DFT results

At the r2SCAN+SOC level, a Sc_Zr center in hexagonal CuAgZr (P-6m2) (1 out of 12) (remark: doubtful: it includes the strain energy of another functional's geometry) shows a substitution energy of 0.0 eV.
At the PET-OMat-S (machine-learned potential) level, monoclinic Cu5Rh2 (C2/c) shows a bulk modulus of 168 GPa.
At the HSE06 level, the (10-11) surface plane of rhombohedral WB2 (R-3m) (12.3 Å slab) shows a theoretical band gap of 0.0 eV. Experimentally, bulk WB2 (P63/mmc) has a band gap of 0 eV (metallic, no gap).
At the r2SCAN level, tetragonal Cu2La4O (I4/mmm) shows a density of states within about 0.4 eV of the Fermi level of 0.782 states/eV per atom.
At the PET-OMAD-S (machine-learned potential) level, tetragonal InAgAu2 (I-4m2) (remark: without LO-TO splitting) shows a highest zone-center phonon frequency of 148 cm-1.
At the HSE06 level, the (010) surface plane of orthorhombic TlI3 (Pnma) (9.3 Å slab) shows an ionization energy of 6.6 eV.
At the HSE06 level, the (110) surface plane of tetragonal Ag3IrY4 (P4/mmm) (9.9 Å slab) shows a theoretical band gap of 0.0 eV.
At the r2SCAN level, a Te_Cl center (1-fold site) in tetragonal Ru2K4OCl10 (I4/mmm) (1 out of 20) shows a substitution energy of 2.3 eV.
At the rVV10 level, a (001) slab of MoTa4 (~8 Å slab cut parallel to {100} of the cubic parent structure, with Nb occupying the outermost Ta sites) shows a density of states within about 0.2 eV of the Fermi level of 1.220 states/eV per atom.
According to PBEsol, monoclinic Al8As3PSb4 (C2) (remark: doubtful) has a mean electron effective mass of 0.32 m_e.
At the rVV10+SOC level, an isolated sheet of trigonal CrSeBr (P3m1) (1-layer slab) shows a net magnetic moment of 1.0 μB/atom.
At the r2SCAN0 level, a neutral Va_Cd center (next to 6 O) in monoclinic Cd5B3O9F (Cm) (36-atom simulation cell) shows a theoretical widest gap near the Fermi level of 3.027 eV, a theoretical gap between filled and empty levels of 1.112 eV, a net spin moment of the cell of 2 μB and a largest spin moment on one atom of 0.467 μB.
According to HSE06, tetragonal SnAu8 (I4/mmm) (remark: doubtful: it includes the strain energy of another functional's geometry) has a formation energy of 0.0 eV/atom.
According to PBEsol, trigonal Y2Cs2S3Te (P3m1) has a lowest optical phonon at the zone centre (negative if imaginary) of 39.54 cm⁻¹.
At the rVV10 level, Si substituting for S (site 4 of 6) in NbS3-I (P-1) (1 in 24) shows a substitution energy of 2.6 eV.
According to rVV10, an isolated sheet of tetragonal HfTe (P4/nmm) (1-layer slab) has a work function of 3.5 eV.
At the PBEsol level, a neutral C_i center in cubic ZnCu7 (Fm-3m) (32-atom supercell, Cu-rich conditions) shows a formation energy of 2.6 eV.
At the HSE06 level, the (100) surface plane of monoclinic Zn2Ge3O8 (C2/m) (9.6 Å slab) shows a theoretical band gap of 4.5 eV.
At the r2SCAN level, a Zr_Nb center (4-fold site) in orthorhombic Nb3NaO8 (Pmmn) (1 out of 12) shows a net spin moment of the cell of 1 μB and a largest spin moment on one atom of 0.396 μB.
At the PET-MAD-S 1.6 (machine-learned potential) level, BaGa (P63/mmc) shows a volume of 36 Å³/atom.
At the r2SCAN level, triclinic Nb3Ti5N8 (P-1) shows a density of states within about 0.4 eV of the Fermi level of 0.444 states/eV per atom.
At the r2SCAN level, orthorhombic ScMg11B4N12 (Cmmm) (intermediate pair) (remark: doubtful) shows an interaction energy of the pair (negative for attraction) of 0.332 eV.
At the vdW-DF2 level, an I_Te center in orthorhombic Pb2SeTe (Pmmn) (1 out of 8) (remark: doubtful: it includes the strain energy of another functional's geometry) shows a substitution energy of -0.3 eV.
According to PBEsol, rhombohedral PbZrCaSrO6 (R3) has a mean electron effective mass of 0.60 m_e.
At the r2SCAN level, monoclinic CoCdLi2N2 (Cm) (remark: doubtful: a missing or small moment may come from starting with too little spin, or none) shows a volume of 11 Å³/atom.
At the HSE06 level, orthorhombic AgYBaSe3 (Cmcm) shows a lattice constant a of 4.271 Å, a lattice constant b of 14.22 Å, a lattice constant c of 10.74 Å, a density of 5.814 g/cm³, a mean distance to the nearest neighbour of 2.773 Å and a shortest distance between two atoms of 2.614 Å. When AgYBaSe3 (Cmcm) is measured, a = 4.239 Å (single crystal, 115 K, single-crystal X-ray diffraction, on the paper's own axes).
At the optB88-vdW level, the (110) surface plane of tetragonal Ru3Sc4Si (P4/mmm) (4.6 Å slab) shows a work function of 4.5 eV.
At the vdW-DF3-opt1 level, orthorhombic AgAlCu6 (Cmmm) (remark: doubtful: the k-mesh, or the interpolation on it, may be too coarse) shows a density of states within about 0.4 eV of the Fermi level of 0.276 states/eV per atom.
At the r2SCAN level, the (100) surface plane of tetragonal Cs2GeF2Cl4 (I4/mmm) (3.5 Å slab) shows an electron affinity of 2.6 eV.
At the HSE06 level, the (11-20) surface plane of rhombohedral Zn3Mg2STe4 (R3m) (8.6 Å slab) shows a theoretical smallest direct gap of 2.875 eV.
At the HSE06 level, a neutral Va_Mn center in tetragonal Pt9Mn2Hf (P4/mmm) (24-atom simulation cell) shows a density of states within about 0.4 eV of the Fermi level of 0.564 states/eV per atom, a spin polarisation near the Fermi level of 7.81 %, a net spin moment of the cell of 16.15 μB and a largest spin moment on one atom of 4.414 μB.
According to r2SCAN+rVV10, the (110) surface plane of monoclinic Ga2MnO4 (C2/m) (5.7 Å slab) (remark: not the ground state) has a surface energy of 1.2 J/m2.